| Formula | Space group | System | expt. | Functional | Result |
|---|---|---|---|---|---|
| Mg2Al2S3Te2 | P-3m1 | -0.8% biaxial strain in the (0001) plane | - | rVV10 | calculated smallest direct gap 2.542 eV |
| CdAl4P4Se | R3m | - | - | r²SCAN | calculated smallest direct gap 2.704 eV |
| rhombohedral Ba4N2FBr | R-3m | - | - | LDA | calculated smallest direct gap 0.932 eV |
| tetragonal InGaAl2Sb4 | P-4m2 | - | - | LDA | calculated smallest direct gap 0.281 eV |
| GaAl2N3 | P63mc | -0.5% biaxial strain in the (0001) plane | GaAl2N3 (alloy, P63mc): band gap 4.87 eV (film, optical transmittance and reflectance) | SCAN+rVV10 | calculated smallest direct gap 3.739 eV |
| zincblende beryllium selenide | F-43m | +1.2% biaxial strain in the (111) plane | unstrained BeSe (zincblende, F-43m): smallest direct gap 5.5 eV (direct gap at zone centre) | GW (G0W0 from HSE06) | calculated smallest direct gap 5.862 eV |
| monoclinic SnSi2Ge3 | Cm | +1% biaxial strain in the (001) plane | - | HSE | calculated smallest direct gap 1.203 eV; energy relative to the unstrained cell 2.253 meV/atom; mean in-plane stress, positive in tension 1.504 GPa |
| orthorhombic indium phosphate | Cmcm | on the lattice of BiPO4 | - | r²SCAN | calculated smallest direct gap 1.952 eV |
| tetragonal YLuV2Se8 | I-4 | -0.75% biaxial strain in the (001) plane | - | HSE | calculated smallest direct gap 0.874 eV |
| orthorhombic aluminum tetraoxycarbide | Cmc2_1 | +0.75% uniaxial strain along [001] | - | DD-RSH-CAM | calculated smallest direct gap 6.776 eV |
| orthorhombic InAl3AsSb3 | Amm2 | - | - | rev-vdW-DF2 | calculated smallest direct gap 0.244 eV |
| Cd3Hg2S4Se | R3m | - | - | r²SCAN | calculated smallest direct gap 0.464 eV |
| rocksalt strontium oxide | - | +1.2% biaxial strain in the (110) plane | unstrained SrO (NaCl structure, Fm-3m): smallest direct gap 5.79 eV (2 K, at X) | WC | calculated smallest direct gap 3.260 eV |
| MgZn4Se4Te | Cm | - | - | r²SCAN+D3(BJ)-ATM | calculated smallest direct gap 1.779 eV |
| monoclinic Tl2ZrBr6 | C2/m | - | - | M05-2X | calculated smallest direct gap 6.469 eV |
| rhombohedral CdZn4S3Se2 | R3m | on the lattice of MgZn4S3Se2 | - | HSE | calculated smallest direct gap 2.403 eV |
| orthorhombic Si2GeSn | Fmm2 | at 3 GPa | - | HSE | calculated smallest direct gap 0.713 eV |
| CB4Cl6O | R3m | - | - | HSE06+D3(BJ) | calculated smallest direct gap 5.440 eV |
| rhombohedral Ba4CaSe5 | R-3m | - | - | r²SCANh | calculated smallest direct gap 3.207 eV |
| BaMg2P2O8 | P-3 | - | - | optB88-vdW | calculated smallest direct gap 4.803 eV |
| SnSi7 | I-42m | at 1 GPa | - | LDA | calculated smallest direct gap 0.512 eV |
| monoclinic CdBr3 | C2 | - | - | GGA-PBEsol | calculated smallest direct gap 2.387 eV |
| orthorhombic CsBi2F7 | Cmmm | at 7.5 GPa | - | HSE | calculated smallest direct gap 5.024 eV |
| half-Heusler YNiBi | - | at 4 GPa | - | GW (G0W0 from PBE) | calculated smallest direct gap 1.405 eV |